DFT results

crystal	symmetry	method	result	experiment
YCo3NiSn	#10	r²SCAN	mass density 7.838 g/cm^3; average distance from each atom to its closest neighbor 2.506 Å; unit-cell parameter a 5.013 Å; unit-cell parameter b 4.056 Å; length of lattice vector c 5.205 Å; ∠(a, c) of the conventional cell 117.5 °	-
Rb2Li2CaZnSe4	#21	r²SCAN	mass density 3.632 g/cm^3; average distance from each atom to its closest neighbor 2.773 Å; unit-cell parameter a 6.219 Å; unit-cell parameter b 14.26 Å; length of lattice vector c 6.248 Å; average of the 4 shortest interatomic distances from the Ca site 2.776 Å	-
TaNb2Pt3	P4/mmm	PBEsol	mass density 16.61 g/cm^3; average distance from each atom to its closest neighbor 2.789 Å; unit-cell parameter a 2.789 Å; length of lattice vector c 12.24 Å; average of the 12 shortest interatomic distances from the Pt site 2.821 Å	-
strontium triarsenide	#12	r²SCAN	mass density 4.991 g/cm^3; average distance from each atom to its closest neighbor 2.621 Å; unit-cell parameter a 11.82 Å; unit-cell parameter b 7.903 Å; length of lattice vector c 4.842 Å; ∠(a, c) of the conventional cell 113.3 °	a = 9.61 Å (quoted crystal data, on the paper's own axes)